{"formula": "monoclinic gallium sesquisulfide", "experiment": "band gap = 3.2 eV", "xc": "HSE06 hybrid DFT", "calculated least direct gap [eV]": 2.96, "calculated band gap with spin-orbit coupling [eV]": 2.95}
{"formula": "magnesium dimolybdate (MgMo2O7)", "sg": "#14", "xc": "HSE06 hybrid DFT", "calculated least direct gap [eV]": 5.11}
{"formula": "NaScW2O8", "sg": "P2/c", "case": "no spin", "xc": "r2SCAN meta-GGA", "calculated least direct gap [eV]": 4.04}
{"formula": "ordered GeSe0.75S0.25", "sg": "#31", "xc": "HSE06 hybrid DFT", "calculated least direct gap [eV]": 1.18}
{"formula": "TiSi2O6", "sg": "#15", "xc": "HSE06 hybrid DFT", "calculated least direct gap [eV]": 5.25}
{"formula": "Sn(PO4)F", "sg": "C2/c", "xc": "HSE06 hybrid DFT", "calculated least direct gap [eV]": 5.05, "calculated band gap with spin-orbit coupling [eV]": 5.06}
{"formula": "MgCaGeO4 olivine", "xc": "HSE06 hybrid DFT", "calculated least direct gap [eV]": 5.56}
{"formula": "AlScCO", "sg": "#166", "xc": "HSE06 hybrid DFT", "calculated least direct gap [eV]": 2.43}
{"formula": "ordered Mg0.5Cd0.5Te", "sg": "#160", "xc": "HSE06 hybrid DFT", "calculated least direct gap [eV]": 2.22, "calculated band gap with spin-orbit coupling [eV]": 1.93}
{"formula": "Sr3As4", "sg": "Fdd2", "xc": "HSE06 hybrid DFT", "calculated least direct gap [eV]": 1.40, "calculated band gap with spin-orbit coupling [eV]": 1.12}
{"formula": "zinc-blende InP", "sg": "F-43m", "experiment": "band gap = 1.35 eV (300 K), band gap = 1.34 eV (zinc blende, 300 K)", "xc": "HSE06 hybrid DFT", "calculated least direct gap [eV]": 1.36, "calculated band gap with spin-orbit coupling [eV]": 1.32}
{"formula": "Na2ZnNbP3O12", "sg": "#9", "xc": "HSE06 hybrid DFT", "calculated least direct gap [eV]": 4.05, "calculated band gap with spin-orbit coupling [eV]": 4.03, "density [g/cm³]": 3.34, "energy above competing phases [meV/atom]": 53}
{"formula": "ScAgO2", "sg": "#194", "experiment": "ScAgO2 (R-3m): optical gap = 3.8 eV (powder, diffuse reflectance)", "xc": "HSE06 hybrid DFT", "calculated least direct gap [eV]": 4.24, "calculated band gap with spin-orbit coupling [eV]": 3.57, "density [g/cm³]": 5.54, "energy above competing phases [meV/atom]": -28}
{"formula": "CaCrO4·H2O", "sg": "#61", "xc": "HSE06 hybrid DFT", "calculated least direct gap [eV]": 4.34}
{"formula": "SnTl2Te3", "sg": "#62", "xc": "HSE06 hybrid DFT", "calculated least direct gap [eV]": 1.12, "calculated band gap with spin-orbit coupling [eV]": 0.66}
{"formula": "ZnCd2MgTe4", "sg": "#82", "xc": "HSE06 hybrid DFT", "calculated least direct gap [eV]": 2.14}
{"formula": "ZnC4O4N6H10Cl2", "sg": "P21/c", "xc": "HSE06+D3", "calculated least direct gap [eV]": 6.39, "density [g/cm³]": 2.07, "energy above competing phases [meV/atom]": 21}
{"formula": "MnNiP2O7", "sg": "#5", "xc": "HSE06 hybrid DFT", "calculated least direct gap [eV]": 4.76, "density [g/cm³]": 3.96, "energy above competing phases [meV/atom]": 0}
{"formula": "ScMoO4", "sg": "Pbcn", "xc": "HSE06 hybrid DFT", "calculated least direct gap [eV]": 1.54, "calculated band gap with spin-orbit coupling [eV]": 1.33}
{"formula": "InZnAgTe3", "sg": "#122", "xc": "HSE06 hybrid DFT", "calculated least direct gap [eV]": 1.23, "calculated band gap with spin-orbit coupling [eV]": 0.96, "density [g/cm³]": 5.73, "energy above competing phases [meV/atom]": 10}
{"formula": "TiGa2O5", "sg": "#63", "xc": "HSE06 hybrid DFT", "calculated least direct gap [eV]": 4.72}
{"formula": "scandium orthoniobate (ScNbO4)", "sg": "#15", "experiment": "ScNbO4 (monoclinic wolframite-type, P2/c): band gap = 4.8 eV (powder, UV-vis diffuse reflectance)", "xc": "HSE06 hybrid DFT", "calculated least direct gap [eV]": 5.06}
{"formula": "GaCd2AgSe2S2", "sg": "#42", "xc": "HSE06 hybrid DFT", "calculated least direct gap [eV]": 1.80, "calculated band gap with spin-orbit coupling [eV]": 1.75}
{"formula": "TaLaNaKO5", "sg": "#129", "xc": "HSE06 hybrid DFT", "calculated least direct gap [eV]": 5.21}
{"formula": "tricalcium tungstate (Ca3WO6)", "sg": "#146", "xc": "HSE06 hybrid DFT", "calculated least direct gap [eV]": 5.09}
{"formula": "Y2CS", "sg": "#166", "xc": "HSE06 hybrid DFT", "calculated least direct gap [eV]": 0.74, "calculated band gap with spin-orbit coupling [eV]": 0.42}
{"formula": "ScInSe3", "sg": "Cmc21", "xc": "HSE06+D3", "calculated least direct gap [eV]": 1.81, "calculated band gap with spin-orbit coupling [eV]": 1.18, "density [g/cm³]": 5.43, "energy above competing phases [meV/atom]": 56}
{"formula": "PbSb2O6-type strontium metaantimonate", "sg": "#162", "experiment": "band gap = 5.0 eV (powder, optical)", "xc": "HSE06 hybrid DFT", "calculated least direct gap [eV]": 5.06, "calculated band gap with spin-orbit coupling [eV]": 4.83}
{"formula": "Mn2K3O8", "sg": "#166", "xc": "HSE06 hybrid DFT", "calculated least direct gap [eV]": 0.33}
{"formula": "TaLi7O6", "sg": "#146", "xc": "HSE06 hybrid DFT", "calculated least direct gap [eV]": 6.35}
{"formula": "C6H4O4N2", "sg": "P-1", "xc": "HSE06 hybrid DFT", "calculated least direct gap [eV]": 3.67}
{"formula": "SnCrS3", "sg": "#148", "xc": "HSE06 hybrid DFT", "calculated least direct gap [eV]": 1.25}